DFT results

According to DFT-r2SCAN, LuCd4O(BO3)3 (space group Cm) has an energy of formation of -2.23 eV per atom.

At the vdW-DF3-opt2 level, Cu2Sb-type dimanganese antimonide shows an energy of formation of 0.06 eV per atom. Measurements on Mn2Sb (P4/nmm) find a formation enthalpy of -27 kJ/mol (give or take 0.015, at 298 K, by direct synthesis calorimetry).

At the B3LYP level, K3NaSn3Se8 (space group P4/nbm) shows an energy of formation of -0.89 eV per atom.

At the r2SCAN+D3 level, AsI3 (arsenic triiodide) (space group R-3) shows an energy of formation of -0.20 eV per atom. In experiments on it, the formation enthalpy is -13.7 kcal/mol (298 K).

According to BEEF-vdW, HoN (space group Fm-3m) has an energy of formation of -1.70 eV per atom. Experiment gives it a formation enthalpy of -356 kJ/mol (rock salt).

At the PBE+D3 level, tetragonal diiron boride shows an energy of formation of -0.35 eV per atom. Measurements on it find a formation enthalpy of -71.13 kJ/mol (298 K).

According to optB86b-vdW, pyrochlore O7Sn2Ta2 has an energy of formation of -2.38 eV per atom.

At the revTPSS level, the cesium copper iodide CsCu2I3 (space group Cmcm) shows an energy of formation of -0.57 eV per atom.

At the rVV10 level, Cs2SO4 (cesium sulfate) (space group Pnma) shows an energy of formation of -1.98 eV per atom. In experiments on it, the formation enthalpy is -1443 kJ/mol (orthorhombic).

At the MACE-MPA-0 (a learned potential that was trained on PBE), at its own relaxed structure and not DFT's level, intermetallic PdGa (space group P2_13) shows an energy of formation of -0.67 eV per atom. In experiments on it, the formation enthalpy is -143.2 kJ/mol (powder, direct synthesis calorimetry).

At the r2SCAN0 level, manganese aluminate spinel shows an energy of formation of -3.06 eV per atom. Experiment gives MnAl2O4 (Fd-3m) a formation enthalpy of -2100 kJ/mol, or -3.11 eV/atom (298 K, thermochemical tables).

According to r2SCAN+rVV10, CrOCl (chromium(III) oxychloride) (space group Pmmn) has an energy of formation of -2.06 eV per atom. Experimentally, CrOCl (Pmmn) has a formation enthalpy of -566.47 kJ/mol (298 K).